Bi12GaO20 (I23), (301) surface
functional: r2SCAN+rVV10
E$_{surf}$: 0.69 J/m^2

beta-Al$_2$Te$_3$ (P2$_1$/c, no. 14)
functional: r2SCAN+rVV10
E$_{exfol}$: 13.8 meV Å⁻²

rhombohedral ScZrMnNi$_3$(11$\bar{2}$3) (R3m, no. 160)
functional: r²SCAN
E$_{surf}$: 1.98 J/m^2

monoclinic Ag$_2$NiMnO$_4$ (P2/m, no. 10), V$_{\mathrm{Ni}}^{0}$
functional: r2SCAN+U
change in net magnetic moment per vacancy: 4 μ_B

SrZnBi₂ (No. 139), Niᵢ
functional: r2SCAN+rVV10
binding energy of a single interstitial Ni atom: -0.33 eV
relaxation volume Ω$_{rel}$ of an interstitial nickel atom: 3.9 Å3
Δμ$_{tot}$ of the cell upon incorporation of a single Ni atom: 0.59 μ_B

monoclinic SiSeS (P2$_1$/c, no. 14)
functional: r2SCAN+rVV10
density: 3.12 g/cm³
E$_{hull}$ (compound itself excluded from the hull): 2 meV/atom
cohesive energy: 4.16 eV atom⁻¹
experiment: SiSeS (phase not stated): density 2.67 g/cm³ (orthorhombic, shock-synthesised, X-ray density)

tetragonal CaMn$_4$Al$_8$ (I4/mmm, no. 139)
functional: r²SCAN
ΔE$_f$: -0.29 eV atom⁻¹

triclinic Bi$_2$AsS$_2$ (P$\bar{1}$, no. 2)
functional: rev-vdW-DF2
magnetic moment per atom: 0.00 μB/atom

SmCuW2O8 (P-1), (11-2) surface
functional: r²SCAN
E$_{surf}$: 0.68 J/m^2

tetragonal Hf$_2$ZrN$_4$ (I$\bar{4}$2d, no. 122)
functional: r²SCAN
B$_0$: 209 GPa

Mo$_6$Co$_7$ μ phase
functional: PBEsol
ΔE$_f$: -0.07 eV atom⁻¹

cubic MgCd$_3$O$_4$ (P$\bar{4}$3m, no. 215), N$_{\mathrm{i}}$
functional: the study of a defect (r2SCAN, against HSE06's band edges)
E$_{form}$ (mid-gap Fermi level, growth conditions favoring the defect): 3.55 eV
ΔE$_f$ of the interstitial (E$_F$ at mid-gap, μ of the pure element): 2.52 eV

orthorhombic PrGeBi(131) (Cmcm, no. 63)
functional: r2SCAN+rVV10
E$_{vac}$ − E$_F$: 3.88 eV

cubic Ni$_7$Pt(111) (Fm$\bar{3}$m, no. 225)
functional: RPBE
RPBE-calculated hydrogen adsorption energy ΔE_H*: -0.52 eV
RPBE-calculated oxygen adsorption energy ΔE_O*: 0.03 eV
DFT-RPBE ΔΔE_ads(H − O): -0.55 eV

monoclinic PtGa$_{15}$Ge$_4$Sb$_8$Te$_4$ (Cm, no. 8)
functional: r2SCAN+rVV10
B$_0$: 56 GPa

Ag2CdSiTe4 (I-42m)
functional: HSE06
average volume per atom: 31.7 Å^3/atom

tetragonal Cu$_2$MgGeTe$_4$(110) (I$\bar{4}$2m, no. 121)
functional: r²SCAN
remark: may be polar
E$_{surf}$: 0.43 J/m^2

CuFeO3 (R-3)
functional: r2SCAN+U
magnetic moment per atom: 0.60 μB/atom

orthorhombic Cu$_2$ZnGeTe$_2$S$_2$(230) (Pmn2$_1$, no. 31)
functional: r²SCAN
remark: perhaps lowered by a distortion
E$_{surf}$: 0.28 J/m^2

orthorhombic LiSr$_2$Zn (Amm2, no. 38), compare: mixture
functional: PBEsol
E$_g$ (PBEsol): 0.00 eV

rhombohedral Co$_4$AlGe$_3$(10$\bar{1}$1) (R3, no. 146)
functional: PBEsol
E$_{surf}$: 1.79 J/m^2

C49 HfSi$_2$ (Cmcm, no. 63), Cl$_{\mathrm{i}}$
functional: r²SCAN
relaxation volume Ω$_{rel}$ of an interstitial chlorine atom: 25.6 Å3
Δμ$_{tot}$ of the cell upon incorporation of a single Cl atom: 0.00 μ_B

monoclinic Mg$_{31}$WC$_{48}$ (Cm, no. 8)
functional: r²SCAN
shear modulus of elasticity: 69 GPa
elastic modulus: 174 GPa

orthorhombic Ti$_3$IrN (Imma, no. 74)
functional: r²SCAN
B$_0$: 213 GPa

monoclinic TiPd$_3$In (C2/c, no. 15)
functional: r²SCAN
shear modulus of elasticity: 49 GPa
elastic modulus: 133 GPa

orthorhombic antiperovskite Ca$_3$GeO (Pnma, no. 62)
functional: r2SCAN+rVV10
average volume per atom: 20.6 Å^3/atom
experiment: volume 21.12 Å³/atom (diffraction)

beta-Bi$_2$Ti$_4$O$_{11}$, start: r²SCAN
functional: GW (G₀W₀@r2SCAN)
calculated bandgap energy: 3.84 eV
experiment: Bi2Ti4O11 (monoclinic, C2/c): optical gap 3.24 eV (powder, UV-Vis diffuse reflectance)

monoclinic Pb$_2$O$_3$(10$\bar{2}$) (P2$_1$/c, no. 14)
functional: r2SCAN+rVV10
E$_{surf}$: 0.68 J/m^2

tetragonal BaCu$_2$S$_2$ (I4/mmm, no. 139)
functional: r²SCAN
ion-clamped dielectric constant (r²SCAN): 8.40

tetragonal La$_2$Ni$_4$ZnSi$_3$ (P4mm, no. 99)
functional: r²SCAN
ΔE$_f$: -0.65 eV atom⁻¹

VMnCoGa (F-43m), no spin
functional: r²SCAN
average volume per atom: 11.5 Å^3/atom

PtZn4 (I4/m), (231) surface
functional: r²SCAN
E$_{surf}$: 1.07 J/m^2